DFT results

Cd4GeSiO8 (I-4) by PBEsol -> hole effective mass mh* harmonically averaged over directions 1.766 m₀
MnAl2O4 spinel by optB86b-vdW+U (remark: not the ground state) -> maximum local spin moment 4.552 Bohr magnetons; vs experiment: ordered moment 3.58 μB (spinel, for Mn, 4.2 K, tetrahedral site, inversion 0.042, not corrected for inversion, neutron diffraction)
Li2Cu2MoS4 (I-42m, No. 121) by PBEsol -> total magnetic moment per atom 0.21 μB/atom
In3AlGa2N6 (P31m, No. 157) by PBE -> unit-cell parameter a 5.850 angstrom, c lattice constant 5.540 angstrom, density 6.017 g/cc, average nearest-neighbor distance ⟨dNN⟩ 1.986 angstrom
PtCuGa2 (P4/mmm, No. 123) by PBEsol (remark: doubtful) -> c lattice constant 5.448 angstrom
Cs2AlGaS4 (C2, No. 5), +2.4% (001) biaxial strain by PBEsol -> volume per atom 31.3 Å³/atom
HgTiO3 (R-3c, No. 167), uniaxially strained by -2% along [1-100] by PBEsol -> unit-cell parameter a 5.305 angstrom, c lattice constant 13.73 angstrom, density 8.712 g/cc, average nearest-neighbor distance ⟨dNN⟩ 2.016 angstrom, shortest O–X distance (X in the first shell) 1.960 angstrom, distance from oxygen to the furthest atom in its first coordination sphere 1.982 angstrom; vs experiment: unstrained HgTiO3 (R-3c): a = 5.378, c = 13.604 Å (X-ray diffraction)
In2SbCl (Pmn2_1, No. 31), uniaxially strained by -1% along [010] by PBEsol -> lowest zone-center optical phonon frequency (negative if imaginary) 12.52 cm-1
Sc2InGaO6 (R3, No. 146) by PBEsol -> unit-cell parameter a 5.293 angstrom, c lattice constant 13.98 angstrom, density 5.441 g/cc, average nearest-neighbor distance ⟨dNN⟩ 2.016 angstrom, shortest O–X distance (X in the first shell) 1.961 angstrom, distance from oxygen to the furthest atom in its first coordination sphere 2.264 angstrom
PdCo2 (P-3m1, No. 164) by LDA -> total magnetic moment per atom 1.26 μB/atom
Bi2TiAlO6 (Fm-3m, No. 225) by r2SCAN (remark: doubtful: it includes the strain energy of another functional's geometry) -> E_form -2.20 eV per atom
Heusler LiNi2Sn, same cell size and shape as MnNi2Sn by PET-OMat-S (machine-learned potential) -> K0 97 GPa
Hf2V (P-3m1), -1% biaxial strain in the (0001) plane by PBE -> lattice strain perpendicular to the (0001) planes 0.864 %
MnFePtNi (Pmmm, No. 47), uniaxially strained by +3% along [100] by LDA -> total magnetic moment per atom 1.60 μB/atom
famatinite Cu3SbS4 (I-42m), +3% biaxial strain in the (100) plane by PET-OMat-S (machine-learned potential) -> volume per atom 20.2 Å³/atom; vs experiment: unstrained Cu3SbS4 (I-42m): volume 19.49 Å³/atom (diffraction)
Rh by MACE-MPA-0 (machine-learned potential) -> K0 298 GPa; vs experiment: bulk modulus 276 GPa (fcc)
zinc blende CuBr, +2% (111) biaxial strain, out-of-plane dimension fixed by GFN1-xTB (tight binding) (remark: without LO-TO splitting) -> highest optical phonon frequency at Γ 156 cm-1; vs experiment: unstrained CuBr (F-43m): highest zone-centre phonon 138 cm⁻¹ (single crystal, 80 K, Raman)
YGaN2 (R-3m, No. 166) by optB88-vdW -> K0 171 GPa
Cd3ZnSe2Te2 (Cm) by r2SCAN -> volume per atom 30.2 Å³/atom
Ge3C (P6_3mc, No. 186) by PET-OMat-S (machine-learned potential) -> volume per atom 17.6 Å³/atom
SiC (P6_3/mmc, No. 194) by PBEsol+D3(BJ) (remark: doubtful: it includes the strain energy of another functional's geometry) -> ΔE (vs. R3m phase) 647.6 meV atom⁻¹
Cd3GaN (Pm-3m) by AM05 (remark: without LO-TO splitting) -> highest optical phonon frequency at Γ 378 cm-1
TaNbSi2 (Immm) by optB88-vdW -> average DOS within approximately ±0.2 eV of the Fermi level 0.480 states/eV per atom, average Fermi velocity 7.435 10⁵ m/s
CuF2 (Pbca, No. 61) by r2SCAN+rVV10 (remark: not the ground state) -> total magnetic moment per atom 0.33 μB/atom
Pt3NiGe2Si2 (Pm, No. 6) by LDA (VWN) -> average DOS within approximately ±0.2 eV of the Fermi level 0.273 states/eV per atom
ZnAl2 (P-3m1, No. 164) by PBEsol (remark: without LO-TO splitting) -> highest optical phonon frequency at Γ 276 cm-1
cubic BaZrO3 (Pm-3m), +1.6% uniaxial strain along [111] by vdW-DF2 -> strain energy Es 2.649 meV atom⁻¹, applied uniaxial stress (σ > 0 for tension) 3.304 GPa
GaAl3P2Sb2 (P-4m2, No. 115), +3% (001) biaxial strain, out-of-plane dimension fixed by PBE -> electron effective mass m* 0.08 m₀
WMo5C6 (Amm2, No. 38), uniaxially strained by -1.5% along [001] by PBEsol -> unit-cell parameter a 5.632 angstrom, lattice parameter b 2.912 angstrom, c lattice constant 14.80 angstrom, density 10.06 g/cc, average nearest-neighbor distance ⟨dNN⟩ 2.172 angstrom, shortest Mo–X distance (X in the first shell) 2.170 angstrom
Ga8PAs6Sb (Pmm2), -2% biaxial strain in the (001) plane by PET-OMAD-S (machine-learned potential) -> volume per atom 22.5 Å³/atom
ordered PtGe0.375Si0.625 (Cm, No. 8) by PET-OMat-S (machine-learned potential) -> volume per atom 15.9 Å³/atom
RuCuAl4 (P4/mmm, No. 123) by PBE -> average DOS within approximately ±0.2 eV of the Fermi level 0.358 states/eV per atom